Formula & Space group & Case & Theory & Remark & Calculated energy band gap [eV] & lab value \\
\hline
ordered GaP$_{0.25}$As$_{0.75}$ & Pm & pressure: 1.5 GPa & HSE06@PBE & - & 1.6 & GaP0.25As0.75 (alloy, F-43m): band gap 1.72 eV (film, photoluminescence) \\
Ga3PAs2 & Imm2 & - & B3LYP & - & 2.0 & - \\
ordered Ge$_{0.2}$Si$_{0.8}$C & R3m & pressure: 1 GPa & rev-vdW-DF2 & - & 0.0 & - \\
hcp Ni & P63/mmc & - & WC & - & 0.0 & Ni (Fm-3m): band gap 0 eV (a metal, no gap) \\
ordered LiTa$_{0.5}$Nb$_{0.5}$O$_3$ & R3 & uniaxial strain ε = -2.25% along [0001] & HSE06@PBE & - & 5.5 & - \\
InAgO & F$\bar{4}$3m & - & hybrid DFT (HSE06) & - & 0.0 & - \\
BiSb$_3$Te$_6$ & R3m & - & r2SCAN+rVV10 & doubtful: the gap is so narrow that the bands may be crossed or inverted & 0.1 & BiSb3Te6 (alloy, R-3m): band gap 0.17 eV (FTIR absorption edge) \\
Pb$_5$Ge$_7$ & P3 & - & DFT (PBE) & - & 0.0 & - \\
YScAlN$_3$ & P3m1 & - & hybrid DFT (HSE06) & - & 1.3 & - \\
Fe7Co4Ni3 & P4/mmm & +1% uniaxial strain along [001] & DFT (PBE) & - & 0.0 & - \\
Li$_2$Cr$_3$TeO$_8$ & R$\bar{3}$m & - & DFT (PBEsol) & doubtful: the gap is so narrow that the bands may be crossed or inverted & 0.1 & - \\
ordered Ge$_{1.5}$Si$_{1.5}$N$_4$ & P$\bar{6}$ & uniaxial strain ε = +1.5% along [1$\bar{1}$00] & DFT (PBE) & - & 3.0 & - \\